| crystal | symmetry | case | functional | remark | result | measured |
|---|---|---|---|---|---|---|
| HfSe2 | - | sheet, -1% biaxial strain in its plane | PBE | - | electron affinity 5.54 eV | - |
| rhombohedral Al2AsSb | R3m, #160 | biaxial ε∥ = +1.5%, (0001) plane | LDA | - | mean in-plane stress, positive in tension 1.919 GPa | - |
| orthorhombic Co2PdSi6 | Immm, #71 | - | PBE | - | density of states within about 0.2 eV of the Fermi level 0.273 states/eV per atom | - |
| orthorhombic tantalum(V) oxide (Ta2O5) | Cmmm, #65 | biaxial ε∥ = +2%, (100) plane | PBEsol | - | lattice constant a 3.796 Å; lattice constant b 13.27 Å; lattice constant c 3.945 Å; density 7.382 g/cm³; mean distance to the nearest neighbour 1.951 Å; shortest distance from Ta to its first shell of neighbours 1.917 Å | unstrained Ta2O5 (phase not stated): density 8.2 g/cm³ (printed as specific gravity) |
| orthorhombic HfZrSe4 | Pmmn, #59 | - | HSE06@PBE | - | theoretical smallest direct gap 1.142 eV | - |
| hexagonal WSi2 | P6222 | -2% biaxial strain in the (11-20) plane | r2SCAN | - | volume 13.0 Å³ per atom | unstrained WSi2 (I4/mmm): volume 13.48 Å³/atom (diffraction) |
| tetragonal La2TiRuO6 | P4/mmm, #123 | - | PW91 | doubtful: it includes the strain energy of another functional's geometry | energy of formation -2.86 eV per atom | - |
| rhombohedral NiAgPt2 | R-3m, #166 | - | EAM (force field) | - | lowest optical phonon at the zone centre (negative if imaginary) 46.82 cm⁻¹ | - |